Computed values

RbLiZnSe₂ (I-4m2) | DFT-r2SCAN | V/N: 24.4 Å³/atom
Rh₄Sn₃Ge (Pm) | DFT-r2SCAN | V/N: 17.9 Å³/atom
K₂MnI₅ (I4mm) | r2SCAN+U+rVV10 | V/N: 41.7 Å³/atom
Cs4NaCe3Te8 (R-3m) | r2SCAN+rVV10 | V/N: 40.9 Å³/atom
Li₂TcBr₆ (R-3) | r2SCAN+rVV10 | V/N: 25.2 Å³/atom
LiAgI₂Br₆ (P-1) | r2SCAN+rVV10 | V/N: 30.8 Å³/atom
AgNiSe₂ (R-3m) | DFT-r2SCAN | V/N: 20.8 Å³/atom
orthopyroxene MgGeO₃ | DFT-r2SCAN | V/N: 11.3 Å³/atom [measured: MgGeO3 (C2/c): volume = 10.88 Å³/atom (293 K, diffraction)]
Pd2AuTe6 (P-31m) | r2SCAN+rVV10 | V/N: 24.9 Å³/atom
CdZn₂AsI₃ (Pm) | r2SCAN+rVV10 | V/N: 32.4 Å³/atom
Sr₄Pd₂Ag₅ (P2/m) | DFT-r2SCAN | V/N: 25.8 Å³/atom
Y4Co7Si6 (Im-3m) | DFT-r2SCAN | V/N: 15.1 Å³/atom
Ca₄Pd₃Si (Pmm2) | DFT-r2SCAN | V/N: 24.1 Å³/atom
Zr₂AuIn (Pmmm) | DFT-r2SCAN | V/N: 20.8 Å³/atom
Sr₂Ni₃IrSb₄ (P-4m2) | DFT-r2SCAN | V/N: 21.0 Å³/atom
EuCuCmTe₃ (Cmcm) | r2SCAN+rVV10 | V/N: 29.3 Å³/atom
AgCuInF₆ (C2/c) | DFT-r2SCAN | V/N: 14.7 Å³/atom
La₂Zn₄In₃Al (P-4m2) | DFT-r2SCAN | V/N: 22.1 Å³/atom
Sr₂EuNbO₆ (P2₁/c) | DFT-r2SCAN | V/N: 14.4 Å³/atom
Sr₂MnF₆ (P4₂/mnm) | r2SCAN+U | V/N: 17.1 Å³/atom
C₃H₁₂N₁₂O₂ (P-1) | r2SCAN+rVV10 | V/N: 8.6 Å³/atom [measured: volume = 9.06 Å³/atom (200 K, diffraction)]
CuScS₂ (Pnma) | DFT-r2SCAN | V/N: 18.2 Å³/atom [measured: CuScS2 (P3m1): volume = 18.40 Å³/atom (diffraction)]
Mg₃Ru₂ (P4₁32) | DFT-r2SCAN | V/N: 16.5 Å³/atom [measured: volume = 16.63 Å³/atom (diffraction)]
Nb₃Te₄Se₂ (P3m1) | r2SCAN+rVV10 | V/N: 26.7 Å³/atom
MnPaNpO6 (P21/c) | r2SCAN+U | V/N: 14.1 Å³/atom
Y₅Ni₂In₄ (Pbam) | DFT-r2SCAN | V/N: 23.4 Å³/atom
CaAu7In2Si2 (C2/m) | DFT-r2SCAN | V/N: 21.3 Å³/atom
Ba₄Sr₃In (P4/mmm) | DFT-r2SCAN | V/N: 56.3 Å³/atom
La₆In₅Sn (Immm) | DFT-r2SCAN | V/N: 30.9 Å³/atom
Au7Zn2Ga2 (Imm2) | DFT-r2SCAN | V/N: 16.8 Å³/atom
Cs₃H₂I₃ (P-1) | r2SCAN+rVV10 | V/N: 39.5 Å³/atom
Gd3MgPdCd2Ga2 (Amm2) | DFT-r2SCAN | V/N: 22.4 Å³/atom